First-principles data

CaZn2N2 (P-3m1) was studied in HSE06, where its computed bandgap energy equals 1.9 eV. Measurements on it find a band gap of 1.9 eV (crystalline CaZn2N2, powder, 300 K, optical absorption).

Within PBEsol, La3YO8 (Cm) is found to have a bulk modulus B_0 of 134 GPa.

ScZr2NbO8 (I-4) was studied in PBEsol, where its static k value equals 48.

ZrWMo (I4mm) was studied in r2SCAN-L, where its density of states within about 0.2 eV of the Fermi energy equals 0.734 states/eV per atom and its avg. Fermi velocity v_F equals 4.748 10⁵ m/s.

Within HSE06, Cd2Zn3O5 (I-4m2) is found to have a computed lowest direct band-gap energy E_dir of 1.593 eV. Experiment gives Cd0.4Zn0.6O (alloy, wurtzite, P63mc) an optical gap of 2.95 eV (direct, electrodeposited polycrystalline film, optical transmission).

Ba3SrHf2Se4S4 (P1) was studied in r2SCAN, where its average electronic part of the relative permittivity equals 4.615 and its orientationally averaged refractive index in the long-wavelength limit equals 2.148.

Within PBEsol, Mn3Fe2 (P4/mmm) is found to have a lowest zone-center optical phonon frequency (negative if imaginary) of 102.4 cm-1.

Within HSE12s, Zn2Si (Fm-3m) (+1% biaxial strain in the (001) plane) (remark: without LO-TO splitting) is found to have an ω_max(Γ) of 224 cm-1.

TaNbW2C2 (Pm) was studied in r2SCAN, where its computed bandgap energy equals 0.0 eV.

Mg3Zn2Se2Te3 (Imm2) was studied in PBEsol (remark: doubtful), where its harmonic mean of the directional hole effective masses equals 0.355 mₑ.

BaCaAg2As2 (P-3m1) was studied in HSE06, where its computed lowest direct band-gap energy E_dir equals 0.512 eV and its harmonic mean of the directional hole effective masses equals 0.082 mₑ.

Within PBEsol, W3Fe (Fm-3m) (remark: not the ground state) is found to have a density of states within about 0.2 eV of the Fermi energy of 0.630 states/eV per atom, an avg. Fermi velocity v_F of 2.982 10⁵ m/s, a DOS spin polarization near E_F of 23.75 %, a modulus of rigidity (Hill average) of 117.8 GPa, a polycrystalline Young's modulus (Hill) of 310.9 GPa and an elastic constant C11 of 408.7 GPa.

Fe4Al3Ge (Im-3m) was studied in PBEsol+DMFT, where its computed bandgap energy equals 0.0 eV.

Within HSE06, Ca3ZnSn2 (P4/mmm) is found to have a lowest zone-center optical phonon frequency (negative if imaginary) of 59.37 cm-1.

Pd3In (P6_3/mmc) was studied in HSE06, where its density of states within about 0.2 eV of the Fermi energy equals 0.292 states/eV per atom.

Ta3W5N8 (C2/m) was studied in MACE-MPA-0 (machine-learned potential), where its bulk modulus B_0 equals 443 GPa.